Computed values

r2SCAN meta-GGA gives B8 beryllium telluride an average volume per atom of 19.4 Å3/atom.
DFT (PBE) gives CeTa2B2N2 in R-3m an average volume per atom of 11.2 Å3/atom.
DFT (PBEsol) gives Li<sub>5</sub>Pt<sub>2</sub>H<sub>12</sub> in R-3m, rhombohedral an average volume per atom of 8.9 Å3/atom.
DFT (PBE) gives Ta<sub>5</sub>W<sub>2</sub>B<sub>12</sub> in Immm, orthorhombic an average volume per atom of 9.5 Å3/atom.
DFT (PBE) predicts that CuVCl<sub>4</sub> in I-4, tetragonal has an average volume per atom of 29.2 Å3/atom.
As measured, K3BeF5 (P4/ncc) has a volume of 15.38 Å³/atom (diffraction). r2SCAN+rVV10 gives K<sub>3</sub>BeF<sub>5</sub> in Fm-3m, cubic an average volume per atom of 16.8 Å3/atom.
DFT (PBEsol) predicts that Zr<sub>6</sub>FeZn<sub>2</sub> in P-62m, hexagonal has an average volume per atom of 19.0 Å3/atom.
r2SCAN meta-GGA gives Mn8Ni5Rh3 in Pm-3m an average volume per atom of 13.1 Å3/atom.
r2SCAN+rVV10 predicts that CoTaTe in R-3m, rhombohedral has an average volume per atom of 21.4 Å3/atom.
DFT (PBE) predicts that GaCrSe2 in Fd-3m has an average volume per atom of 20.7 Å3/atom.
r2SCAN meta-GGA gives TlSbTeSe in P2<sub>1</sub>/c, monoclinic an average volume per atom of 32.4 Å3/atom.
In experiments on RbVBr3 (P63/mmc), the volume is 29.85 Å³/atom (diffraction). r2SCAN+U+rVV10 gives RbVBr3 in P63/mmc an average volume per atom of 29.6 Å3/atom.
Measurements on YNbO4 (C2/c) find a volume of 12.36 Å³/atom (diffraction). r2SCAN meta-GGA predicts that YNbO<sub>4</sub> (yttrium niobate) in P2/c, monoclinic has an average volume per atom of 12.2 Å3/atom.
r2SCAN+rVV10 gives V<sub>2</sub>OBr<sub>2</sub> in I4/mmm, tetragonal an average volume per atom of 19.6 Å3/atom.
DFT (PBE) gives Sc<sub>3</sub>IrC in Pm-3m, cubic an average volume per atom of 17.2 Å3/atom.
r2SCAN meta-GGA gives FePd<sub>2</sub>Te in I4/mmm, tetragonal an average volume per atom of 16.5 Å3/atom.
r2SCAN+U predicts that Sr2CrNbO6 in Fm-3m has an average volume per atom of 12.3 Å3/atom.
Measurements on Rb2CrO4 (Pnma) find a volume of 18.61 Å³/atom (diffraction). r2SCAN meta-GGA gives Rb<sub>2</sub>CrO<sub>4</sub> (rubidium chromate) in P-3m1, trigonal an average volume per atom of 19.4 Å3/atom.
r2SCAN meta-GGA predicts that Li2MnTl in Fm-3m has an average volume per atom of 16.9 Å3/atom.
r2SCAN meta-GGA predicts that NaYb(CO<sub>3</sub>)<sub>2</sub> in R-3, rhombohedral has an average volume per atom of 11.8 Å3/atom.
r2SCAN+rVV10 predicts that BaCa<sub>2</sub>Sb<sub>2</sub> in I4/mmm, tetragonal has an average volume per atom of 36.6 Å3/atom.
r2SCAN meta-GGA gives TaCoGe in F-43m, cubic an average volume per atom of 15.1 Å3/atom.
r2SCAN+rVV10 gives Cs<sub>2</sub>NaCmBr<sub>6</sub> in Fm-3m, cubic an average volume per atom of 36.2 Å3/atom.
DFT (PBE) gives Rb2Na2CdBi2 in R-3m an average volume per atom of 44.4 Å3/atom.
HSE06 hybrid DFT gives Li<sub>2</sub>S<sub>2</sub> (lithium disulfide) in I4/mcm, tetragonal an average volume per atom of 20.6 Å3/atom.
DFT (PBE) gives Tl4SiS4 in I-4 an average volume per atom of 29.3 Å3/atom.
Experimentally, Li2B2Se5 (C2/c) has a volume of 18.25 Å³/atom (diffraction). r2SCAN meta-GGA gives Li<sub>2</sub>B<sub>2</sub>Se<sub>5</sub> in C2/c, monoclinic an average volume per atom of 18.6 Å3/atom.
r2SCAN+U predicts that NaLaBiFeO<sub>6</sub> in P2<sub>1</sub>, monoclinic has an average volume per atom of 12.8 Å3/atom.
r2SCAN+rVV10 predicts that Cs<sub>2</sub>Ag<sub>2</sub>Cl<sub>5</sub> in P4/mmm, tetragonal has an average volume per atom of 29.6 Å3/atom.
DFT (PBE) gives Co<sub>2</sub>BS<sub>4</sub> in Fd-3m, cubic an average volume per atom of 13.5 Å3/atom.
As measured, SrSiN2 (P21/c) has a volume of 13.71 Å³/atom (150 K, diffraction). r2SCAN meta-GGA gives SrSiN<sub>2</sub> in P2<sub>1</sub>/c, monoclinic an average volume per atom of 13.8 Å3/atom.
r2SCAN meta-GGA predicts that Ba<sub>4</sub>Co<sub>2</sub>Fe<sub>2</sub>O<sub>11</sub> in R-3m, rhombohedral has an average volume per atom of 14.2 Å3/atom.